DFT results

Calculations on Mg3Pt12Ag [P4/mmm] with r2SCAN+SOC yield an electronic density of states near the Fermi level (within about 0.4 eV) of 0.756 states/eV per atom.

With DFT (r2SCAN), we obtain for the (11-20) surface of Ir2Cu3Al3 [P3m1] (6.2 Å film) an electronic density of states near the Fermi level (within about 0.2 eV) of 0.404 states/eV per atom.

With MACE-MPA-0+D3(BJ) (machine-learned potential), we obtain for ordered In0.6Ga0.4As0.2Sb0.8 (010) [#8] (4.4 Å thick film) a surface formation energy of 0.54 J m-2.

With r2SCAN+D3(BJ)-ATM, we obtain for neutral antisite Se on the S sublattice (site 5 of 5) in HfSn3S5Se3 [#6] (pure-element reservoirs, 36-atom supercell) (remark: doubtful: it includes the strain energy of another functional's geometry) an E_form of 0.24 eV.

Calculations on Ru5Rh (10-10) [#155] (8.1 Å thick film) with DFT (PBEsol) yield an electronic density of states near the Fermi level (within about 0.2 eV) of 1.466 states/eV per atom.

With DFT (PBEsol), we obtain for Lu2SbPO8 [#111] a mean atomic volume of 11.2 Å³/atom.

Calculations on neutral N at an interstitial site in SrPdRhGe2 [#129] (supercell of 30 atoms) with hybrid DFT (HSE06) yield an electronic density of states near the Fermi level (within about 0.4 eV) of 0.294 states/eV per atom.

With DFT (PBEsol), we obtain for Pt4TiSi3 [#35] (remark: doubtful: the cells may differ in a second way, such as a distortion that only some of them made, so their differences needn't come from the stated change) an electronic density of states near the Fermi level (within about 0.4 eV) of 0.413 states/eV per atom.

Calculations on a neutral In vacancy (site 6 of 6) in In6N5As [#156] (pure-element reservoirs, 36-atom supercell) with PET-OMat-S (machine-learned potential) yield an E_form of 4.58 eV.

With DFT (r2SCAN), we obtain for Pt5In2 (110) [#66] (11.9 Å thick film) an electronic density of states near the Fermi level (within about 0.2 eV) of 0.506 states/eV per atom.

With hybrid DFT (HSE06), we obtain for CsNiC2N2Br [#139] a maximum atom-resolved spin moment of 1.565 μB.

With DFT (r2SCAN), we obtain for FePO4 [C2] a maximum atom-resolved spin moment of 4.088 μB. In experiments on FePO4 (Pnma), the ordered moment is 4.15 μB (for Fe, at 2 K, by neutron diffraction, on a powder).

Calculations on CaPt2GaSi (100) [#129] (4.1 Å thick film) with hybrid DFT (HSE06) yield a computed VBM–CBM gap of 0.00 eV.

With revTPSS, we obtain for a neutral Se vacancy (site 3 of 5) in ordered Sn0.125Ge0.875Se0.875Te0.125 [#25] (supercell of 32 atoms) a net spin magnetisation per cell of 0.000 μB and a maximum atom-resolved spin moment of 0.000 μB.

Calculations on a sheet of Ni5GaSe2 [I4/mmm] (2 layers) with rVV10 yield a work function of 4.87 eV.

With MACE-MPA-0 (machine-learned potential), we obtain for neutral interstitial S in HfSnPt2S8 [#1] (pure-element reservoirs, 24-atom supercell) (remark: doubtful: it includes the strain energy of another functional's geometry) an E_form of 1.63 eV.

With SOGGA, we obtain for the (10-10) surface of kotulskite (PdTe) [P63/mmc] (10.8 Å film) a work function of 4.68 eV.

Calculations on In substituting for Si in Mg2SiO4 [P-3m1] (25% In) with DFT (PBEsol) yield a computed largest Eg near the Fermi energy of 3.622 eV and a computed energy separation between the highest filled and lowest empty states of 0.000 eV. Measurements on undoped Mg2SiO4 (forsterite, Pnma) find a band gap of 8.7 eV (300 K, normal-incidence specular reflectance).

Calculations on a neutral S vacancy (next to 2 Au) in LaAuS2 [#7] (supercell of 32 atoms) with hybrid DFT (HSE06) yield a computed largest Eg near the Fermi energy of 2.508 eV and a computed energy separation between the highest filled and lowest empty states of 2.508 eV.

With DFT (r2SCAN), we obtain for Au6Zn8Ga [#148] an electronic density of states near the Fermi level (within about 0.4 eV) of 0.250 states/eV per atom.

With vdW-DF-cx, we obtain for a neutral Sc vacancy in ScAgZrSe4 [#74] (pure-element reservoirs, 28-atom supercell) (remark: doubtful: it includes the strain energy of another functional's geometry) an E_form of 6.44 eV.

With r2SCAN+rVV10, we obtain for a neutral O vacancy (3-fold site) in MnHfAs2O8 [I-4m2] (36-atom cell) (remark: not the ground state) a computed largest Eg near the Fermi energy of 1.709 eV and a computed energy separation between the highest filled and lowest empty states of 1.709 eV.

Calculations on a C-for-Si substitution (next to 2 Ge and 2 Sn) in ordered Sn0.375Ge0.375Si0.25 [#25] (1 out of 8) with hybrid DFT (HSE06) (remark: doubtful: the cell isn't fully relaxed) yield a substitution energy E_sub of 2.80 eV.

Calculations on a neutral Sc vacancy (site 5 of 5) in MgSc14Hf [P4/mmm] (32-atom cell, from the pure elements) with BEEF-vdW (remark: doubtful: it includes the strain energy of another functional's geometry) yield an E_form of 1.83 eV.